DFT results

* dyscrasite (Ag₃Sb) (space group Pmm2, No. 25): r2SCAN+rVV10 volume 19 A^3/atom [experiment: volume = 18.69 Å³/atom (diffraction)]
* SnGe4Si7 (space group Cm): GFN1-xTB (tight binding) volume 23 A^3/atom
* monoclinic ordered Ge₁.₅Si₁.₅N₄ (space group C2, No. 5), biaxially strained by +1.5% in the (010) plane: GGA-PBE computed minimum direct band gap 2.578 eV
* triclinic SbPF₁₀ (space group P1̄, No. 2): PBE+D3(BJ) formation energy from the elements -2.3 eV per atom
* tetragonal LuVN₂F₂ (space group P4̄m2, No. 115): GGA-PBE (remark: doubtful) average electron effective mass 1.43 m0
* tetragonal PbSnO₂ (space group P4mm, No. 99): r2SCAN+rVV10 (remark: without LO-TO splitting) highest phonon wavenumber at q = 0 (without LO–TO splitting) 459 1/cm
* monoclinic ordered Ge₀.₂₅Si₀.₇₅O₂ (space group P2/m, No. 10), biaxially strained by +1% in the (010) plane: GGA-PBEsol average electron effective mass 0.45 m0
* wurtzite Si₀.₅Ge₀.₅, +2.4% strain along the [112̄0] axis, no transverse cell relaxation: GFN1-xTB (tight binding) frequency of the lowest Γ-point optical mode (negative values denote imaginary frequencies) 64.23 1/cm